DFT results

PET-OMAD-S (machine-learned potential) predicts that BaPtAl6 (No. 123) has an elastic stiffness constant C44 of 45.37 GPa, a ν_VRH of 0.258, a v_L (polycrystal) of 4.988 km/s, an aggregate shear-wave velocity V_S of 2.849 km/s and a Debye temperature from elastic wave velocities of 345.1 K.
HSE06+BSE gives Sc2O2S (P63/mmc) a 589 nm refractive index with excitonic contributions included of 2.508.
PET-OMAD-S (machine-learned potential) gives calcium tungstate (CaWO4) (No. 13) a mean atomic volume of 13 A^3/atom. Experimentally, CaWO4 (I41/a) has a volume of 13.03 Å³/atom (diffraction).
PBE0 gives FeSi-type ruthenium monosilicide (-1% biaxial strain in the (111) plane) a calculated energy band gap of 1.4 eV. In the lab, unstrained RuSi (P213) shows a band gap of 0.26 eV (electrical transport).
DD-r2SCANH predicts that Mg2AgInSe4 (No. 121) (+1.5% biaxial strain in the (100) plane) has a calculated minimum direct band gap of 2.588 eV.
DFT-HSE06 predicts that TaNbRu4Pt2 (No. 139) (remark: without LO-TO splitting) has a maximum zone-center phonon frequency (no LO-TO splitting) of 255 cm⁻¹.
DFT-PBEsol gives LaYCu2S4 (No. 164) (+0.75% biaxial strain in the (11-20) plane) (remark: without LO-TO splitting) a maximum zone-center phonon frequency (no LO-TO splitting) of 434 cm⁻¹.
PET-MAD-S 1.6 (machine-learned potential) gives TaVWRu (No. 99) (-1.5% uniaxial strain along [110]) (remark: without LO-TO splitting) a maximum zone-center phonon frequency (no LO-TO splitting) of 283 cm⁻¹.
PBE0 predicts that HgGeO3 (R-3c) has a mean atomic volume of 11 A^3/atom.
TM predicts that FeTaF6 (No. 225) has a net magnetic moment μ of 0.4 μ_B/atom.
optB86b-vdW gives CsTlPdS2 (No. 8) a calculated energy band gap of 0.6 eV.
HISS gives TiTa4 (R-3m) (-2.4% biaxial strain in the (0001) plane) a density of states within about 0.2 eV of the Fermi energy of 0.918 states/eV per atom, a strain energy of 26.18 meV atom⁻¹ and an average in-plane normal stress (+ tensile, − compressive) of -10.30 GPa.
DFT-r2SCAN predicts that SrHfV2O8 (No. 12) (+0.75% uniaxial strain along [001]) has a calculated minimum direct band gap of 3.563 eV.
rVV10 predicts that rhombohedral antimony telluride (-1.6% uniaxial strain along [1-100]) has a lowest Γ-point phonon frequency excluding acoustic modes (imaginary reported as negative) of 45.47 cm⁻¹.
r2SCAN-L gives Mg5PdSn (No. 123) a mean atomic volume of 21 A^3/atom.
r2SCAN+D3(BJ) gives InAlGa2TeSe3 (Cm) a calculated energy band gap of 1.1 eV.
r2SCAN0 gives In2AlPSb2 (No. 8) (at 1 GPa) a calculated energy band gap of 1.9 eV.
SCAN0 predicts that wurtzite cadmium sulfide (+1% uniaxial strain along [1-100]) has a calculated minimum direct band gap of 2.996 eV. In experiments on unstrained CdS (P63mc), the band gap is 2.4 eV (bulk).
SCAN gives Cs2HgGeSe4 (No. 82) a calculated energy band gap of 1.4 eV.
rVV10 gives silicon monosulfide (SiS) (No. 36) (+3% biaxial strain in the (010) plane, other dimensions held) a mean nearest-neighbor separation of 2.204 Å, a minimum first-shell distance around S of 2.204 Å and a largest S–ligand distance in the first coordination shell of 2.204 Å.
r2SCAN+SOC gives Lu2InGe (No. 38) a heat of formation of -0.7 eV per atom.
PET-OMAD-S (machine-learned potential) predicts that In2Al2PAs3 (No. 115) (remark: without LO-TO splitting) has a maximum zone-center phonon frequency (no LO-TO splitting) of 363 cm⁻¹.
DFT-r2SCAN gives MgZnO2 (No. 12) (-3% uniaxial strain along [010]) a largest Mg–ligand distance in the first coordination shell of 2.136 Å and an avg. transverse strain ε_T of 0.773 %.
DFT-HSE06 predicts that SnGe (No. 12) (at 6 GPa) has a mean atomic volume of 26 A^3/atom.